First-principles data

Calculations on the Ag-Cu-Zn compound AgCu3Zn4 [P4/mmm, No. 123] (under uniaxial strain of -0.75% in the [001] direction) with DFT-PBEsol yield a V/N of 13 A^3/atom. With r2SCAN+D3(BJ), we obtain for In4Ga2Te3Se3 [P3m1] (-2.4% biaxial strain in the (0001) plane) a V/N of 30 A^3/atom. Calculations on Ni3Pd3Ge2Si2 [Cm, No. 8] with PET-OMat-S (machine-learned potential) yield a V/N of 14 A^3/atom. With DFT-PBEsol, we obtain for Al2ScGeNO [R-3m, No. 166] a V/N of 14 A^3/atom. Calculations on Al2NiIr2MnHf2 [P-4m2, No. 115] with DFT (r2SCAN) yield a V/N of 15 A^3/atom. With r2SCAN+D4, we obtain for C4H9NSe3 [P212121, No. 19] a V/N of 14 A^3/atom. With HSE06+D3, we obtain for LaClAt2 [R3m, No. 160] (+3% (0001) biaxial strain) a V/N of 41 A^3/atom. Calculations on the Hf-Cu-Ga compound HfCuGa2 [Cmcm, No. 63] with r2SCAN+SOC yield a V/N of 16 A^3/atom. Calculations on HfZr2TiS8 [C222] with GFN1-xTB (tight binding) (remark: doubtful: it relaxed to a cell whose proportions differ from the given one's by over 8%) yield a V/N of 23 A^3/atom. With PET-OMat-S+D3(BJ) (machine-learned potential), we obtain for C7H6ClNO4S [P-1, No. 2] a V/N of 11 A^3/atom. In the lab, it shows a volume of 11.39 Å³/atom (298 K, diffraction). Calculations on α-cristobalite GeO2 [P41212, No. 92] with DFT (r2SCAN) yield a V/N of 15 A^3/atom. Experimentally, GeO2 (P42/mnm) has a volume of 9.23 Å³/atom (diffraction). Calculations on the yttrium niobium selenide Y6NbSe12 [R-3, No. 148] (-3% (0001) biaxial strain) with MACE-MPA-0 (machine-learned potential) yield a V/N of 26 A^3/atom.